First-principles data

Formula  Space group  Case  measured  Method  Result
SrMg9Cu3  C2/m, monoclinic  -  -  r2SCAN  bulk modulus B 46 GPa
Sc2Mn12Si7  P-6  -  -  r2SCAN  E_f -0.40 eV/atom
RuGe2  C2/m, monoclinic  -  -  r2SCAN  mean atomic volume 15.6 Å^3/atom
Rh2Te3  R-3c, rhombohedral  -  -  r2SCAN  E_f -0.43 eV/atom
Sc2VTe4  Cm  -  -  r2SCAN  net magnetic moment μ 0.00 μB per atom
Hf5AlPb2  I4/mcm, tetragonal  -  -  r2SCAN  E_f -0.26 eV/atom
Hf3Ir  I-42m  compare: mixture  -  PBEsol  DFT energy gap at the PBEsol level 0.00 eV
Sc4C5  Pbam, orthorhombic  -  -  r²SCAN+rVV10  mean atomic volume 12.8 Å^3/atom
(110) Pt3Sn2 surface  Cmcm, orthorhombic  -  -  RPBE  RPBE ΔE_ads(*H) -0.16 eV; RPBE ΔE_ads(*S) -0.322 eV; RPBE adsorption energy of H relative to that of S 0.16 eV
Li2FeI4  P-42m, tetragonal  -  -  r²SCAN+rVV10  largest atomic magnetic moment 3.47 μB; volume magnetization μ0M 0.00 T; energy gain of the FM state over the most stable alternative spin configuration -3 meV per magnetic atom
pyrite-type OsS2  -  -  -  HSE06  calculated direct band gap 1.14 eV
Sr6YCr(BO3)6  R-3, rhombohedral  -  -  HSE06  calculated direct band gap 5.45 eV; volumetric mass density 4.29 g cm⁻³; decomposition energy ΔEd (compound minus competing phases) -11 meV per atom
Cd3ZnO4  Pmn21  neutral O vacancy  -  r2SCAN  vacancy-induced Δμ_tot 0.00 μB
ZrV3O9  Cc, monoclinic  -  -  r²SCAN+U  G 42 GPa; tensile modulus 100 GPa
(010) CsBSe3 surface  P21/c, monoclinic  -  -  r2SCAN  surface formation energy 0.14 J m⁻²
Ca2Sb2O7  Imma, orthorhombic  -  band gap = 4.5 eV (orthorhombic, powder, UV-vis diffuse reflectance)  HSE06  calculated direct band gap 4.05 eV; calculated Eg (with SOC) 3.76 eV
Hf8C4N  R-3m, rhombohedral  dilute Pd dopant  -  r2SCAN  dilute heat of solution of Pd 1.28 eV; enthalpy of solution of Pd at saturation 2.82 eV; lattice volume change per dissolved palladium atom -3.7 Å³
SnHPO3  P21/c, monoclinic  -  -  r²SCAN+rVV10  G 19 GPa; tensile modulus 44 GPa
(10-1) KV3O7 surface  C2/m, monoclinic  -  -  r2SCAN  surface formation energy 0.47 J m⁻²
TiTaSi  Fddd, orthorhombic  -  -  r2SCAN  mean formation energy of a set of vacancies 3.04 eV
Mn5Si2  P41212, tetragonal  -  volume = 12.35 Å³/atom (diffraction)  r2SCAN  mean atomic volume 12.8 Å^3/atom
AgCuCdSiTe4  I-4, tetragonal  -  -  r2SCAN  G 19 GPa; tensile modulus 50 GPa
BiMgVO5  P21/c, monoclinic  -  -  r²SCAN+U  net magnetic moment μ 0.00 μB per atom
Ag2CuSbS4  I-42m  -  -  r²SCAN+rVV10  net magnetic moment μ 0.00 μB per atom